DFT results

In experiments on AlN (P63mc), the C33 is 389 GPa (wurtzite, 298 K), the C44 is 123 GPa (hexagonal, single crystal, extracted by fitting measured SAW data, surface acoustic wave velocities) and the C66 is 135 GPa (wurtzite, 300 K, from (C11-C12)/2). According to MS2, AlN has a C33 of 380 GPa, a C44 of 118 GPa and a C66 of 131 GPa.

In the lab, Gd4GaSbS9 (Aea2) shows a band gap of 2.41 eV (orthorhombic). At the r2SCAN+D4 level, orthorhombic Gd4GaSbS9 [Aea2] shows a calculated VBM–CBM gap of 2.5 eV.

In experiments on SiC (F-43m), the highest zone-centre phonon is 797.5 cm⁻¹ (3C (zinc blende), 292 K, FTIR reflectance). According to LAK, 3C-SiC (remark: without LO-TO splitting) has a maximum zone-center phonon frequency (no LO-TO splitting) of 801 cm^-1.

According to HSE06+D3, orthorhombic perovskite LaScO3 has an enthalpy of formation of -3.8 eV per atom.

Experiment gives RbBr (Fm-3m) a refractive index of 1.5528 (fcc, at 589 nm). According to DFT-HSE06, rock-salt RbBr [Fm-3m] (remark: of the electrons alone, at long wavelengths) has an index of refraction of 1.54 and a birefringence of 0.000.

At the BLYP level, zinc-blende GaSb [F-43m] shows an atomic volume of 32 Å^3/atom.

When YAlO3 (perovskite, Pnma) is measured, the formation enthalpy is -1813.4 kJ/mol (298 K). At the optB86b-vdW level, hexagonal YAlO3 [P63/mmc] shows an enthalpy of formation of -3.5 eV per atom.

When HfNiSn (F-43m) is measured, a = 6.08 Å (half-Heusler, MgAgAs type). At the PBE0 level, half-Heusler HfNiSn shows a unit-cell parameter a of 6.072 Å.